First-principles data

formula	symmetry	system	method	result	experimental value
3R-MoTe₂	-	two-dimensional crystal, 1L nanosheet	DFT-LDA	cleavage energy Ecl 0.22 J m⁻²	-
B1 ZnO	-	-	PBEsol+D3(BJ)	atomic volume 9.6 A^3/atom	ZnO (P63mc): volume 11.90 Å³/atom (298 K, diffraction)
H2CdO2	P-3m1	sheet, 3 layers	HSE06@PBE	computed band gap 3.45 eV	H2CdO2 (P-3m1): band gap 4.45 eV (nanostructure, 40 nm, optical absorption)
L12 Pd₃La(111)	-	7.2 Å thin film	r2SCAN meta-GGA	electron work function 3.56 eV	-
beta-Ga₂O₃(100)	#12	11.9 Å thin film	DFT (PBEsol)	electron affinity χ 4.82 eV	electron affinity 4 eV (single crystal, (100) face, photoemission spectroscopy)
Al2AsP	Cm	-	B3LYP	computed band gap 2.70 eV	-
ordered W₀.₅Mo₀.₅Se₁.₂₅Te₀.₇₅	#156	sulfur on the selenium site (site 4 of 5), site fraction 1/15	rev-vdW-DF2	unit-cell parameter a 3.381 angstrom; mean distance between the dopant and its 3 nearest neighbours 2.436 angstrom; relative change in mean atomic volume -0.515 %	-
InScYN₃	#156	neutral scandium-site vacancy, 24-atom supercell	DFT (PBEsol)	average outward movement of the atoms coordinating the defect site 0.150 angstrom; largest host-atom relaxation distance 0.162 angstrom	-